First-principles data

Crystal & Space group & Case & Method & Remark & ΔH$_{f}$ [eV per atom] & observed \\
\hline
GaAlP2 & Pmn21 & - & GGA-PBE & doubtful: it includes the strain energy of another functional's geometry & -0.5 & - \\
IrRu & R-3m & - & DFT-LDA & doubtful: it includes the strain energy of another functional's geometry & 0.0 & - \\
Ti2HfCN2 & Imm2 & - & GGA-PBEsol & - & -1.6 & - \\
pseudobrookite-type Ti$_{2}$MgO$_{5}$ & - & - & SevenNet-0 (machine-learned potential) & - & -3.0 & formation enthalpy = -2509 kJ/mol, or -3.251 eV/atom (298 K, NIST-JANAF thermochemical tables) \\
GaN & - & - & revPBE+D3(BJ) & doubtful: it includes the strain energy of another functional's geometry & -0.5 & formation enthalpy = -160 kJ/mol (298 K, thermochemical tables) \\
PtCoMn$_{2}$Fe$_{4}$ & P4/mmm & - & PET-OMat-S (machine-learned potential) & - & 0.0 & - \\
Zr$_{2}$Hf$_{4}$C$_{3}$N$_{3}$ & C2/m & - & GGA-PBE & doubtful: it includes the strain energy of another functional's geometry & -1.2 & - \\
GaFe$_{2}$N$_{3}$ & Imm2 & - & PET-OMat-S (machine-learned potential) & - & -0.1 & - \\
Rh$_{3}$Si$_{2}$ & P-3m1 & - & GGA-PBE & doubtful: it includes the strain energy of another functional's geometry & -0.8 & - \\
TiHfO$_{4}$ & P2$_{1}$/m & - & GGA-PBE & - & -3.2 & TiHfO4 (orthorhombic alpha-PbO2 type, disordered, Pbcn): formation enthalpy = -2034 kJ/mol, or -3.513 eV/atom (powder, 298 K, oxide-melt solution calorimetry with tabulated oxide enthalpies) \\
Ba$_{2}$GeSe$_{2}$TeS & Pm & - & r²SCAN & - & -1.5 & - \\
GaInSe$_{2}$ & R3m & nanosheet, 1-layer slab & r²SCAN+D3(BJ) & doubtful: it includes the strain energy of another functional's geometry & -0.6 & - \\